Computed values

HfN3Ti2 [P-3m1]
functional: DFT (r2SCAN)
V/N: 10.2 Å³ per atom

Ge2STe [R-3m]
functional: PET-MAD-S 1.6 (machine-learned potential)
V/N: 23.3 Å³ per atom

disilicon dinitride oxide [Cmc2_1], uniaxial strain ε = +3% along [010]
functional: PET-OMat-S (machine-learned potential)
V/N: 12.4 Å³ per atom
lab value: unstrained Si2N2O (Cmc21): volume 11.81 Å³/atom (diffraction)

antifluorite dipotassium monosulfide
functional: DFT (LDA)
V/N: 31.1 Å³ per atom
lab value: volume 33.65 Å³/atom (diffraction)

ScGaN2 [P3m1]
functional: PET-OMAD-S (machine-learned potential)
V/N: 12.8 Å³ per atom

Pt2Ga3 [P-3m1], +0.75% biaxial strain in the (0001) plane
functional: PET-MAD-S 1.6 (machine-learned potential)
V/N: 16.5 Å³ per atom
lab value: unstrained Pt2Ga3 (P-3m1): volume 15.95 Å³/atom (diffraction)

delafossite InCuO2 [R-3m]
functional: DFT-PBEsol
V/N: 13.7 Å³ per atom
lab value: volume 13.60 Å³/atom (diffraction)

HgS2TeZn2 [P3m1]
functional: DFT-PBE
V/N: 25.5 Å³ per atom